Computed values

Q: What does MACE-MPA-0 (machine-learned potential) give for zinc carbodiimide (I-42d) (at 2 GPa) (remark: without LO-TO splitting)?
A: The highest-frequency Γ mode without LO–TO splitting is 2125 1/cm.

Q: What does DFT (PBEsol) give for LuMo<sub>5</sub> (P4/mmm) (-1% uniaxial strain along [100]) (remark: without LO-TO splitting)?
A: The highest-frequency Γ mode without LO–TO splitting is 263 1/cm.

Q: What does HISS give for 4H hexagonal metallic silver (+2.4% uniaxial strain along [11-20], other dimensions held) (remark: without LO-TO splitting)?
A: The highest-frequency Γ mode without LO–TO splitting is 145 1/cm.

Task: estimate the PET-MAD-S 1.6+D3(BJ) (machine-learned potential) result for CuBiW<sub>2</sub>O<sub>8</sub> (P1) (remark: without LO-TO splitting).
Answer: highest-frequency Γ mode without LO–TO splitting 860 1/cm

Task: estimate the PET-OMat-S (machine-learned potential) result for PbHgSnS<sub>3</sub> (P3m1) (remark: without LO-TO splitting).
Answer: highest-frequency Γ mode without LO–TO splitting 218 1/cm

Task: estimate the DFT (r2SCAN) result for 8H-zinc monosulfide (P6<sub>3</sub>mc) (-0.8% biaxial strain in the (11-20) plane) (remark: without LO-TO splitting).
Answer: highest-frequency Γ mode without LO–TO splitting 346 1/cm
As measured, unstrained ZnS (F-43m) has a highest zone-centre phonon of 277.5 cm⁻¹ (16 K, Raman scattering).

Task: estimate the LC-ωPBE result for Sr<sub>2</sub>ScNbO<sub>6</sub> (R-3) (on the lattice of Sr2ScBiO6) (remark: without LO-TO splitting).
Answer: highest-frequency Γ mode without LO–TO splitting 820 1/cm

Q: What does DFT (PBEsol) give for Mg<sub>2</sub>Zn<sub>2</sub>SeS<sub>3</sub> (C2) (remark: without LO-TO splitting)?
A: The highest-frequency Γ mode without LO–TO splitting is 346 1/cm.

Q: What does DFT (PBEsol) give for Li<sub>4</sub>BaP<sub>2</sub> (R-3m) (remark: without LO-TO splitting)?
A: The highest-frequency Γ mode without LO–TO splitting is 436 1/cm.

Task: estimate the DFT (r2SCAN) result for Sc2HfN3 (P-3m1) (remark: without LO-TO splitting).
Answer: highest-frequency Γ mode without LO–TO splitting 562 1/cm

Task: estimate the optPBE-vdW result for NiPtAl<sub>2</sub> (P4/mmm) (remark: without LO-TO splitting).
Answer: highest-frequency Γ mode without LO–TO splitting 320 1/cm

Q: What does DFT (r2SCAN) give for Mg<sub>2</sub>Cd<sub>2</sub>STe<sub>3</sub> (Pmm2) (remark: without LO-TO splitting)?
A: The highest-frequency Γ mode without LO–TO splitting is 326 1/cm.

Task: estimate the DFT (PBEsol) result for Sc3In3AlN7 (R3m) (remark: without LO-TO splitting).
Answer: highest-frequency Γ mode without LO–TO splitting 642 1/cm

Q: What does DFT (PBEsol) give for Al<sub>3</sub>As<sub>2</sub>Sb (P31m) (remark: without LO-TO splitting)?
A: The highest-frequency Γ mode without LO–TO splitting is 357 1/cm.

Q: What does optB88-vdW give for Cs2CaH2F2 (I4/mmm) (at 4 GPa) (remark: without LO-TO splitting)?
A: The highest-frequency Γ mode without LO–TO splitting is 1121 1/cm.

Task: estimate the DFT (r2SCAN) result for SrZnSb (C2/m) (remark: without LO-TO splitting).
Answer: highest-frequency Γ mode without LO–TO splitting 183 1/cm

Task: estimate the hybrid DFT (HSE06) result for Rb<sub>2</sub>Ga<sub>2</sub>SiGe (P-6m2) (+3% biaxial strain in the (0001) plane) (remark: without LO-TO splitting).
Answer: highest-frequency Γ mode without LO–TO splitting 316 1/cm

Q: What does MACE-MPA-0 (machine-learned potential) give for TiMnRhGe (F-43m) (-0.8% biaxial strain in the (001) plane) (remark: without LO-TO splitting)?
A: The highest-frequency Γ mode without LO–TO splitting is 248 1/cm.

Task: estimate the r2SCAN+rVV10 result for germanous oxide (Imm2) (at 1 GPa) (remark: without LO-TO splitting).
Answer: highest-frequency Γ mode without LO–TO splitting 628 1/cm

Q: What does DFT (PBEsol) give for BaPbCl<sub>4</sub> (P4/mmm) (remark: without LO-TO splitting)?
A: The highest-frequency Γ mode without LO–TO splitting is 201 1/cm.

Task: estimate the hybrid DFT (HSE06) result for WSnO4 (Pnna) (+1.5% biaxial strain in the (100) plane) (remark: doubtful: the cell may not be fully relaxed; without LO-TO splitting).
Answer: highest-frequency Γ mode without LO–TO splitting 998 1/cm
Experimentally, unstrained WSnO4 (Pnna) has a highest zone-centre phonon of 778 cm⁻¹ (powder, micro-Raman spectroscopy).

Task: estimate the DFT (PBEsol) result for NaAu<sub>2</sub>Cl<sub>3</sub> (I4/mmm) (remark: without LO-TO splitting).
Answer: highest-frequency Γ mode without LO–TO splitting 294 1/cm

Q: What does DFT (r2SCAN) give for Ta<sub>2</sub>Ni (Fmmm) (remark: without LO-TO splitting)?
A: The highest-frequency Γ mode without LO–TO splitting is 225 1/cm.

Task: estimate the DFT (PBEsol) result for Pd<sub>2</sub>Al (I4/mmm) (remark: without LO-TO splitting).
Answer: highest-frequency Γ mode without LO–TO splitting 319 1/cm